Q: What does HISS give for Pt2FeNi2Si2 (space group No. 12) (moments aligned ↑↑↓)?
A: The calculated electronic band gap is 0.0 eV.

Task: estimate the HSE06 result for HgZn6Se7 (space group No. 160).
Answer: E_form -0.8 eV/atom

Q: What does HSE12 give for Zr2ZnAl (space group No. 47)?
A: The volume is 19 Å³ per atom.

Q: What does TM give for HgTa2O6 (space group No. 136) ((001) in-plane biaxial strain of -1.5%)?
A: The strain energy per atom is 4.345 meV per atom and the avg. in-plane stress (+ = tension) is -3.376 GPa.

Task: estimate the PET-OMat-S (machine-learned potential) result for Pd4Co5 (space group No. 139).
Answer: compression modulus 154 GPa

Task: estimate the Hartree-Fock result for CaMnSb2 (space group No. 129) (+3% equibiaxial strain in (001), other strain components zero).
Answer: maximum site-projected spin moment 4.729 Bohr magnetons

Q: What does r²SCAN-L give for Pd2Se3 (space group R-3m)?
A: The DOS within ~0.2 eV of EF is 0.338 states/eV per atom.

Task: estimate the MACE-MPA-0 (machine-learned potential) result for Sc2Cd (space group No. 139) (remark: without LO-TO splitting).
Answer: highest phonon wavenumber at q = 0 (without LO–TO splitting) 179 cm^-1

Q: What does AM05 give for CrPd2Ag (space group No. 123) (under 16 GPa)?
A: The net magnetization is 0.8 μB per atom.

Task: estimate the PBE0 result for Cs2KRbTe6 (space group No. 8).
Answer: calculated electronic band gap 1.8 eV

Q: What does TM give for CaZn2Ga (space group No. 166)?
A: The volume is 20 Å³ per atom.

Q: What does vdW-DF2 give for CoAu7 (space group No. 139) (using the CoPd7 cell parameters)?
A: The DOS within ~0.2 eV of EF is 0.628 states/eV per atom, the spin polarization near the Fermi level is -55.00 % and the maximum site-projected spin moment is 1.230 Bohr magnetons.

Task: estimate the HSE03 result for W2Ta2C3 (space group No. 12).
Answer: calculated electronic band gap 0.0 eV

Q: What does HSE06 give for MgZnV2O6 (space group No. 38) (moments aligned ↑↑↓)?
A: The maximum site-projected spin moment is 1.029 Bohr magnetons.

Task: estimate the r2SCAN result for Rh5Co (space group No. 123) (remark: doubtful).
Answer: net magnetization 0.0 μB per atom

Q: What does PBEsol give for Sr2Cu3O5 (space group No. 71) ((001) in-plane biaxial strain of -1.5%)?
A: The DOS within ~0.2 eV of EF is 0.480 states/eV per atom and the avg. in-plane stress (+ = tension) is -3.162 GPa.

Q: What does optB88-vdW give for SnS (space group No. 44) (-1% [001] uniaxial strain)?
A: The volume is 26 Å³ per atom.
As measured, unstrained SnS (Pnma) has a volume of 24.31 Å³/atom (diffraction).

Q: What does PBEsol give for UFeAs2 (space group No. 129) (+1% [100] uniaxial strain)?
A: The lattice parameter c is 8.574 angstrom, the density is 11.07 g/cc, the average nearest-neighbor distance is 2.601 angstrom, the shortest center-to-vertex distance in the As coordination polyhedron is 2.385 angstrom, the distance from As to its farthest first-shell neighbor is 2.966 angstrom and the ⟨ε⊥⟩ is -0.339 %.

Q: What does PBEsol give for Na4GaBr5 (space group No. 12)?
A: The E_form is -1.5 eV/atom.

Task: estimate the r²SCAN+SOC result for Ni3Sb2 (space group No. 72).
Answer: calculated electronic band gap 0.0 eV

Task: estimate the HSE12s result for LuV2 (space group No. 191).
Answer: calculated electronic band gap 0.0 eV

Task: estimate the SCAN result for FeNiMn2O6 (space group No. 146) (using the FeNiTi2O6 cell parameters).
Answer: maximum site-projected spin moment 3.868 Bohr magnetons

Q: What does LDA give for Bi3Se4 (space group No. 166) (under 2 GPa)?
A: The DOS within ~0.2 eV of EF is 0.392 states/eV per atom.

Task: estimate the DSH result for AgC4N3 (space group Ima2).
Answer: calculated electronic band gap 6.1 eV